According to LDA, K₂PbHgCl₆ [R3] has an average electron effective mass of 0.47 m_0. According to OFR2, Cu₂MgGeSe₄ [I4̄2m] has a formation enthalpy of -0.51 eV/atom. According to PET-OMAD-S (machine-learned potential), MgHfIrZn [F4̄3m] has a lowest zone-center optical phonon frequency (negative if imaginary) of 105.3 cm⁻¹. At the HSE06 level, RaSrF₂ [R3̄m] shows a V/N of 30.5 Å3/atom. At the PBEsol level, CdTi₂Mo [P4/mmm] shows an elastic stiffness coefficient c13 of 94.78 GPa, an elastic stiffness coefficient c33 of 152.4 GPa, an elastic stiffness coefficient c44 of 29.93 GPa, an intraband plasma frequency ωp (isotropic average) of 3.972 eV, a bare in-plane plasma frequency ωp,ab of 3.988 eV and a (ρλ)_avg over directions of 11.79 10⁻¹⁶ Ω m². At the r2SCAN level, MoAgGa₂ [P4/mmm] shows a crystallographic density Dx of 9.274 g/cm3, an average nearest-neighbour interatomic distance of 2.728 Å, a unit-cell edge length a of 4.206 Å, a unit cell dimension c of 3.474 Å and a mean Mo-site bond distance (CN = 12) of 2.810 Å. At the PBEsol level, Zn₂SnSeS₃ [Cm] shows a bulk modulus B of 39 GPa. At the r2SCAN level, ordered Mg₀.₂₅Hg₀.₇₅S₀.₂₅Te₀.₇₅ [Amm2] shows a crystallographic density Dx of 6.638 g/cm3, an average nearest-neighbour interatomic distance of 2.684 Å, a unit-cell edge length a of 4.533 Å, a unit cell dimension b of 9.034 Å, a unit cell dimension c of 12.72 Å and a mean Hg-site bond distance (CN = 4) of 2.773 Å. At the LDA level, SnGeSeTe [P21/m] shows a bulk modulus B of 35 GPa. According to HSE06, ordered Ti₅Al₀.₅Ga₀.₅ [C2/m] has an average DOS within approximately ±0.4 eV of the Fermi level of 0.835 states/eV per atom and a mixing energy relative to Ti₅Al and Ti₅Ga in the Cmmm structure of 0.693 meV per atom. According to HISS+SOC, PdRhIn₂ [Fm3̄m] has an average DOS within approximately ±0.2 eV of the Fermi level of 0.376 states/eV per atom and a mean magnitude of the group velocity on the Fermi surface of 9.291 10⁵ m/s. At the r2SCAN level, Mg2Zn2STe2Se [Pm] shows a formation enthalpy of -0.98 eV/atom. According to PBEsol, Ti3Mo2 [R-3m] has a ρλ perpendicular to the c-axis of 10.18 10⁻¹⁶ Ω m², a ρ × λ parallel to the c axis of 6.692 10⁻¹⁶ Ω m², a Voigt-Reuss-Hill Poisson ratio ν_VRH of 0.343, a polycrystalline longitudinal elastic wave velocity vl of 5.831 km/s, a polycrystalline shear wave velocity of 2.851 km/s and a Debye temperature from elastic constants of 380.7 K. When Ti0.6Mo0.4 (alloy, bcc (β), Im-3m) is measured, the Debye temperature is 365 K (calorimetric, low-temperature specific heat). At the r2SCAN level, LiBiS₂ [R3̄m] (-1.5% biaxial strain parallel to (0001)) shows a strain along the (0001) plane normal of 1.082 %. At the vdW-DF2 level, half-Heusler ZrPdGe shows an average electron effective mass of 0.75 m_0. According to r2SCAN, Al6P2AsSb3 [P3m1] (+1.5% biaxial strain in the (11-20) plane) has a strain along the (112̄0) plane normal of -0.843 %. At the mBEEF level, V₃Cu₂ [I4/mmm] shows an average DOS within approximately ±0.2 eV of the Fermi level of 0.714 states/eV per atom. At the SevenNet-0 (machine-learned potential) level, NiPtAs₂ [P3̄m1] shows an elastic stiffness coefficient c44 of 10.96 GPa, a Voigt-Reuss-Hill Poisson ratio ν_VRH of 0.448, a polycrystalline longitudinal elastic wave velocity vl of 3.948 km/s, a polycrystalline shear wave velocity of 1.208 km/s and a Debye temperature from elastic constants of 161.8 K. At the LDA level, ordered CoSi₁.₅Ge₀.₅ [Pn3̄m] shows a V/N of 12.7 Å3/atom. According to r²SCAN+SOC, delta-HfN (+1.6% uniaxial deformation along [111]) has a V/N of 11.6 Å3/atom. As measured, unstrained HfN (Fm-3m) has a volume of 11.53 Å³/atom (diffraction). At the optB88-vdW level, ordered In₀.₅Al₀.₅Sn [P4/mmm] shows a calculated band gap of 0.00 eV. At the r2SCAN level, ordered Mg₀.₂₅Zn₁.₇₅Ge [P4̄3m] shows an average DOS within approximately ±0.4 eV of the Fermi level of 0.174 states/eV per atom and a highest zone-center phonon frequency of the computed cell of 279.1 cm⁻¹. According to PBEsol, Zr6CN5 [P-3m1] (on the lattice of Ti6CN5) has an average DOS within approximately ±0.4 eV of the Fermi level of 0.242 states/eV per atom. At the PBEsol level, ordered Rb₀.₅K₀.₅PF₄ [C2] shows a bulk modulus B of 14 GPa. According to vdW-DF-cx, V3S2 [I4/mmm] has a V/N of 14.2 Å3/atom. According to DSH, InAlPAs [P3m1] (-3% uniaxial strain along [1-100]) has a calculated min. direct gap of 2.018 eV. According to HSE12s, Sc₃GaSe₄Te₂ [C2] has a hole effective mass (harmonic mean over directions) of 0.243 m_0. At the HISS level, Co₄Al₃Ge [P4/mmm] (-3% biaxial strain parallel to (001)) (remark: doubtful) shows a half-trace of the in-plane stress tensor (compression negative) of -8.238 GPa. At the PBEsol level, CuTl₃Sb₂Te₂ [P4̄m2] shows an average DOS within approximately ±0.2 eV of the Fermi level of 0.161 states/eV per atom, a G_VRH of 14.91 GPa, a Hill-averaged Young's modulus of 39.83 GPa, an elastic stiffness coefficient c11 of 63.30 GPa, an elastic stiffness coefficient c12 of 24.71 GPa and an elastic stiffness coefficient c13 of 33.93 GPa. According to r2SCAN, VB [Pnma] has a V/N of 9.0 Å3/atom. In experiments on VB (Cmcm), the volume is 9.16 Å³/atom (295 K, diffraction). At the r2SCAN level, YNbSe₄ [C2/c] (-2% biaxial strain parallel to (010)) shows a calculated band gap of 0.00 eV. According to optB86b-vdW, L12 TiPt₃ (-2% uniaxial deformation along [111]) has a V/N of 15.0 Å3/atom. Measurements on unstrained TiPt3 (Pm-3m) find a volume of 14.80 Å³/atom (diffraction).